First-principles data

Formula  Symmetry  System  expt.  Theory  Result
rhombohedral Mn2SbBr  No. 160  keeping the Mn2AsBr lattice  -  rev-vdW-DF2  magnetic moment 0.01 Bohr magnetons per atom
Ruddlesden–Popper KLaTiO4  -  (001) plane strained biaxially by +1.6%  unstrained KLaTiO4 (P4/nmm): band gap 4.09 eV (powder)  TPSS  theoretical band-gap energy 2.64 eV
Bi2Se3 (dibismuth triselenide)  -  two-dimensional structure  -  PBE+D4  electron affinity χ 4.99 eV
rhombohedral MgCdSSe  No. 160  -  -  GGA-PBEsol  theoretical band-gap energy 1.59 eV
orthorhombic Sn2CSi5  No. 35  under uniaxial strain of -1% in the [100] direction  -  GGA-PBEsol  maximum distance from C to its first-shell neighbors 1.972 Å; average Poisson strain 0.307 %
tetragonal CuI2 (copper diiodide)  No. 123  -  -  PBE+D3(BJ)  average band velocity magnitude at E_F 5.803 10⁵ m/s; C11 89.35 GPa; C12 37.03 GPa; C13 -0.94 GPa; C33 16.38 GPa; C44 -2.26 GPa
cubic Ge7C  No. 215  -  -  GGA-PBE  density of electronic states g(E) within roughly 0.2 eV on either side of the Fermi level 0.095 states/eV per atom; polycrystalline shear modulus in the Voigt-Reuss-Hill approximation 48.15 GPa; Young's modulus E in the Hill approximation 117.8 GPa; C11 119.9 GPa; C12 46.65 GPa; C44 57.83 GPa
cubic Li3Ga  No. 225  -  -  PBE+D3  density of electronic states g(E) within roughly 0.2 eV on either side of the Fermi level 0.376 states/eV per atom; average band velocity magnitude at E_F 8.436 10⁵ m/s